Computed values

According to rev-vdW-DF2, Pb2CaB6O12 in R-3, No. 148 has a volume of 11.9 Å³/atom.
At the PET-MAD-S 1.6 (machine-learned potential) level, ZrCu2Ga intermetallic in P63/mmc, No. 194 shows a volume of 15.1 Å³/atom.
According to SOGGA, the zirconium tantalum antimonide Zr2TaSb in P4/mmm, No. 123 has a volume of 20.3 Å³/atom.
According to DFT-r2SCAN, Hf2TaCo9 intermetallic in R-3m, No. 166 has a volume of 12.2 Å³/atom.
At the vdW-DF2 level, RbCdInI4Br2 in C2, No. 5 (ε_biax = -0.75% in the (001) plane) (remark: doubtful: it relaxed to a cell whose proportions differ from the given one's by over 8%) shows a volume of 44.5 Å³/atom.
According to MACE-MPA-0 (machine-learned potential), YRu3AlSn intermetallic in P6/mmm, No. 191 has a volume of 18.1 Å³/atom.
At the vdW-DF2 level, Ag2MnSiS4 in I-42m (spins parallel) shows a volume of 23.4 Å³/atom.
At the DFT-PBEsol level, scheelite-type BaWO4 in I41/a (started as I41/a) shows a volume of 16.4 Å³/atom.
At the DFT-PBEsol level, ZrTiMoCo intermetallic in P4mm, No. 99 shows a volume of 15.4 Å³/atom.
According to MACE-MPA-0 (machine-learned potential), Co2PtNi3 in P3m1 (-1.2% biaxial strain in the (0001) plane) has a volume of 11.9 Å³/atom.
Experiment gives AgInS2 (Pna21) a volume of 24.22 Å³/atom (diffraction). According to DFT-r2SCAN, the silver indium sulfide AgInS2 in Pna21, No. 33 has a volume of 24.6 Å³/atom.
According to MACE-MPA-0 (machine-learned potential), Pt2Ni3B2 in C2/m (at 1.5 GPa) has a volume of 10.6 Å³/atom.
At the r2SCAN+rVV10 level, the lead tin telluride PbSnTe2 in Amm2, No. 38 shows a volume of 32.8 Å³/atom.
At the PET-OMat-S (machine-learned potential) level, TaNb4Ru5 in P2/m shows a volume of 16.1 Å³/atom.
According to DFT-HSE06, Ni3AuIn5Sn3 intermetallic in Cm, No. 8 has a volume of 20.6 Å³/atom.
At the DFT-r2SCAN level, HfZrTiNi4As3P in Pm, No. 6 (ε_biax = -2% in the (001) plane) shows a volume of 14.7 Å³/atom.
As measured, TiSe2 (P-3m1) at ambient pressure has a volume of 21.60 Å³/atom (diffraction). At the r2SCAN+D3(BJ) level, the titanium selenide TiSe2 in P63mc, No. 186 (at p = 2 GPa) shows a volume of 21.1 Å³/atom.
According to PET-OMat-S (machine-learned potential), Cu2In3Bi in Fmm2 has a volume of 21.6 Å³/atom.
At the SevenNet-l3i5 (machine-learned potential) level, the ruthenium iridium nickel silicide RuIrNi4Si6 in Pmm2, No. 25 shows a volume of 12.3 Å³/atom.
At the LAK level, IrPb2 intermetallic in Fm-3m, No. 225 shows a volume of 25.9 Å³/atom.
According to DFT-HSE06, YPt2B2C in I4/mmm (+2% uniaxial strain along [001]) has a volume of 12.9 Å³/atom.
According to HSE06+D3, the platinum nickel sulfide Pt3NiS8 in R-3m, No. 166 (ε_biax = +0.8% in the (10-10) plane) has a volume of 19.4 Å³/atom.
According to DFT-r2SCAN, Pd6Cu2Zn in Fmmm has a volume of 13.9 Å³/atom.
At the DFT-PBEsol level, the copper vanadium oxide Cu3VO4 in I-42m, No. 121 shows a volume of 11.3 Å³/atom.
Experimentally, ZnTe (F-43m) has a volume of 28.22 Å³/atom (diffraction). At the PET-MAD-S 1.6 (machine-learned potential) level, ZnTe in P63/mmc (started as P63/mmc) shows a volume of 29.4 Å³/atom.
Experiment gives Nb (Im-3m) a volume of 17.98 Å³/atom (diffraction). At the BLYP level, Nb in Fd-3m, No. 227 shows a volume of 19.7 Å³/atom.
According to DFT-r2SCAN, the copper zinc zirconium selenide Cu2ZnZrSe4 in I-42m, No. 121 has a volume of 23.1 Å³/atom.
According to r2SCAN+rVV10, the calcium silver silicide CaAg2Si2 in I4/mmm, No. 139 (ε_biax = +2.4% in the (100) plane) has a volume of 19.4 Å³/atom.
At the PET-MAD-S 1.6 (machine-learned potential) level, WSe3O12 in C2, No. 5 (-2% [001] uniaxial strain) shows a volume of 9.5 Å³/atom.
In the lab, La4Ti3O12 (R-3) shows a volume of 12.33 Å³/atom (diffraction). At the DFT-HSE06 level, the lanthanum titanium oxide La4Ti3O12 in R-3, No. 148 shows a volume of 12.2 Å³/atom.
At the DFT-HSE06 level, the zinc tantalum vanadium oxide ZnTaVO6 in Cm, No. 8 shows a volume of 11.8 Å³/atom.
According to PET-OMat-S (machine-learned potential), Sc2GeSe4 in P-1, No. 2 has a volume of 24.6 Å³/atom.